Computed values

Zr3TaIn2C2 [P3m1] by DFT-PBEsol → N(E) within ~0.2 eV of EF 0.347 states/eV per atom, G_Hill 87.90 GPa, Young's modulus E in the Hill approximation 217.5 GPa, elastic stiffness constant C11 249.3 GPa, elastic stiffness constant C12 61.04 GPa, elastic stiffness constant C13 95.49 GPa
ScSi2 [C2/m] by DFT-PBEsol → average volume per atom 17.3 Å^3/atom [measured: ScSi2 (P6/mmm): volume = 15.02 Å³/atom (diffraction)]
Mg2SSe [I-42d] by vdW-DF2 → formation energy from the elements -1.60 eV per atom
LuAuOS [Cmme] by SevenNet-0 (machine-learned potential) → average volume per atom 17.1 Å^3/atom
WSnO4 [P2_13] by DFT-PBEsol → average volume per atom 16.1 Å^3/atom [measured: WSnO4 (Pnna): volume = 13.65 Å³/atom (diffraction)]
Ge8SiC7 [P3m1] by r2SCAN+rVV10 → formation energy from the elements 0.79 eV per atom
Y3InN2 [P63/mmc] by PET-OMat-S (machine-learned potential) → average volume per atom 19.0 Å^3/atom
CS2 [P4_2/mnm], at 2 GPa by HSE06+D3 → lowest ω_opt(Γ) (< 0 if imaginary) 63.30 cm-1
Cd2HfTiO6 [R3] by DFT-HSE06 → electron effective mass m* 0.74 m0
Be2SnGeAs4 [I-4] by DFT-PBEsol → formation energy from the elements -0.15 eV per atom
Pd3Ag2Bi [Cmmm] by PET-OMat-S (machine-learned potential) → formation energy from the elements -0.15 eV per atom
YSn2 [Cmcm] by vdW-DF3-opt2 → N(E) within ~0.2 eV of EF 0.443 states/eV per atom
MnFeCoNi [Pmm2], on the lattice of MnFePtNi by DFT-PBEsol → N(E) within ~0.4 eV of EF 1.454 states/eV per atom, spin polarization around the Fermi energy -15.32 %, largest local spin magnetic moment μ_spin 2.995 Bohr magnetons
TiCo8 [I4/mmm], -0.8% uniaxial strain along [001] by PBEsol+DMFT → largest long-lived d-shell local moment in the paramagnetic state 0.562 Bohr magnetons, highest instantaneous on-site magnetic moment of the d electrons 1.608 Bohr magnetons, effective mass enhancement 1.876
stannite Cu2ZnGeS4 [I-42m] by rSCAN → calculated smallest valence-to-conduction band gap at the same k-point 0.821 eV [measured: band gap = 2.25 eV (stannite, 300 K, direct)]
In2Al3N4Sb [Imm2] by DFT-r2SCAN → calculated density 5.409 g/cm3, mean nearest-neighbour distance 2.019 angstrom, cell parameter a 3.290 angstrom, b-axis lattice constant 17.71 angstrom, c-axis length 5.147 angstrom, mean bond length between the N site and its 4 nearest neighbours 2.048 angstrom